| crystal | space group | case | theory | volume [Å³/atom] | lab value |
|---|---|---|---|---|---|
| TiSn2Pt2Se10 | #156 | - | rev-vdW-DF2 | 23.1 | - |
| CO2 | #205 | at 8 GPa | HSE06+D3 | 10.7 | CO2 (Pa-3) at ambient pressure: volume = 14.82 Å³/atom (150 K, diffraction) |
| MgHg5Se6 | #146 | - | MACE-MPA-0 (machine-learned potential) | 30.4 | - |
| CdSnO3 | #155 | ordered R3 structure with 75% unlike-atom pairs | SevenNet-l3i5 (machine-learned potential) | 13.5 | - |
| Ti5Mo4Ir | P4/mmm | - | SOGGA | 15.0 | - |
| Ag2MnGaSe4 | #39 | - | SevenNet-0 (machine-learned potential) | 26.0 | - |
| CuAsSeTe | #166 | - | PET-OMat-S+D3(BJ) (machine-learned potential) | 22.2 | - |
| Zr3Ta5N6 | #12 | - | r2SCAN+SOC | 12.5 | - |